{"formula": "RuBi2TiO6", "sg": "R3", "xc": "MACE-MPA-0 (machine-learned potential)", "mean atomic volume [Å3/atom]": 12.8}
{"formula": "LuAsO3", "sg": "R3m", "xc": "hybrid DFT (HSE06)", "mean atomic volume [Å3/atom]": 16.7}
{"formula": "Ni6PdPt2Fe3", "sg": "Pmm2", "xc": "MACE-MPA-0 (machine-learned potential)", "mean atomic volume [Å3/atom]": 12.5}
{"formula": "HgV", "sg": "P2_1/m", "xc": "SCAN+rVV10", "mean atomic volume [Å3/atom]": 17.3}
{"formula": "D019 trititanium aluminide", "case": "-2.4% isotropic strain within the (10-10) plane", "xc": "EAM (force field)", "mean atomic volume [Å3/atom]": 16.7, "experimental value": "unstrained Ti3Al (P63/mmc): volume = 16.72 Å³/atom (300 K, diffraction)"}
{"formula": "Pb2BO3Br", "sg": "P321", "xc": "AM05", "mean atomic volume [Å3/atom]": 21.1}
{"formula": "Ni2Fe5Mn", "sg": "I4/mmm", "xc": "MEAM (force field)", "mean atomic volume [Å3/atom]": 11.7}
{"formula": "C6Br4O6Ru2", "sg": "C2/m", "xc": "HSE06+D3", "mean atomic volume [Å3/atom]": 20.3}
{"formula": "CdI2-type hafnium(IV) selenide", "xc": "optB88-vdW", "mean atomic volume [Å3/atom]": 25.7}
{"formula": "Ga2Cu2ZrHf", "sg": "P-6m2", "case": "P-6m2-type order, 25% pairs of dissimilar atoms", "xc": "r²SCAN+rVV10", "mean atomic volume [Å3/atom]": 16.1}
{"formula": "C6H5FN2", "sg": "P-1", "xc": "r²SCAN+D3(BJ)", "mean atomic volume [Å3/atom]": 10.0}
{"formula": "BiNiPd6", "sg": "P4/mmm", "xc": "DFT (PBEsol)", "mean atomic volume [Å3/atom]": 15.2}
{"formula": "MoNb2As6", "sg": "C222", "xc": "mBEEF", "mean atomic volume [Å3/atom]": 16.4}
{"formula": "NiRu3W2", "sg": "Cm", "case": "-1.2% isotropic strain within the (100) plane", "xc": "hybrid DFT (HSE06)", "mean atomic volume [Å3/atom]": 13.7}
{"formula": "MnFeSe3", "sg": "Cmc2_1", "xc": "DFT (PBEsol)", "mean atomic volume [Å3/atom]": 16.0}
{"formula": "CdCuNaS2", "sg": "P3m1", "case": "at 3 GPa", "xc": "r²SCAN+rVV10", "mean atomic volume [Å3/atom]": 18.7}
{"formula": "Ir2FeHf", "sg": "P4/mmm", "xc": "DFT (r2SCAN)", "remark": "doubtful: it relaxed to a cell whose proportions differ from the given one's by over 8%", "mean atomic volume [Å3/atom]": 15.3}
{"formula": "Mo4SeTe7", "sg": "P3m1", "xc": "DFT (LDA)", "mean atomic volume [Å3/atom]": 23.1}
{"formula": "Pt3Rh", "sg": "Pm-3m", "xc": "DFT (r2SCAN)", "mean atomic volume [Å3/atom]": 14.9}
{"formula": "Al2Rh3Ru3", "sg": "Pmmm", "xc": "DFT (LDA)", "mean atomic volume [Å3/atom]": 13.3}
{"formula": "C4H6N4O3S2", "sg": "P-1", "case": "at 2 GPa", "xc": "HSE06+D3(BJ)", "remark": "doubtful: the cell isn't fully relaxed", "mean atomic volume [Å3/atom]": 9.6, "experimental value": "C4H6N4O3S2 (P-1) at ambient pressure: volume = 10.81 Å³/atom (100 K, diffraction)"}
{"formula": "SnSeO", "sg": "P3_1", "xc": "DFT (LDA)", "mean atomic volume [Å3/atom]": 23.2}
{"formula": "stannous selenide", "sg": "I4/m", "case": "at 2 GPa", "xc": "hybrid DFT (HSE06)", "mean atomic volume [Å3/atom]": 30.7, "experimental value": "SnSe (Fm-3m) at ambient pressure: volume = 27.27 Å³/atom (diffraction)"}
{"formula": "Fe4RuTi5", "sg": "P4/mmm", "xc": "SevenNet-l3i5 (machine-learned potential)", "mean atomic volume [Å3/atom]": 13.2}
{"formula": "Al3Au3Zr2Sc", "sg": "Amm2", "case": "-1% isotropic strain within the (001) plane", "xc": "DFT (r2SCAN)", "mean atomic volume [Å3/atom]": 18.3}
{"formula": "ordered Sn0.5Ge0.5Pb2", "sg": "Cm", "case": "-3% strain applied along the [010] axis", "xc": "PET-OMAD-S (machine-learned potential)", "mean atomic volume [Å3/atom]": 36.5}
{"formula": "NiRu9", "sg": "P-6m2", "xc": "BEEF-vdW", "mean atomic volume [Å3/atom]": 13.7}
{"formula": "BaSeI", "sg": "Immm", "xc": "hybrid DFT (HSE06)", "mean atomic volume [Å3/atom]": 41.7}
{"formula": "silicon diphosphate", "sg": "P6_3/m", "case": "+1% isotropic strain within the (0001) plane", "xc": "MACE-MPA-0 (machine-learned potential)", "mean atomic volume [Å3/atom]": 12.2, "experimental value": "unstrained SiP2O7 (P21/c): volume = 10.88 Å³/atom (diffraction)"}
{"formula": "VZr5C6", "sg": "C2/m", "case": "-0.75% isotropic strain within the (001) plane", "xc": "DFT (r2SCAN)", "mean atomic volume [Å3/atom]": 12.3}
{"formula": "krypton", "sg": "P6_3/mmc", "xc": "r²SCAN+D4", "mean atomic volume [Å3/atom]": 45.8}
{"formula": "La2BiO2", "sg": "I4/mmm", "xc": "vdW-DF", "mean atomic volume [Å3/atom]": 25.1}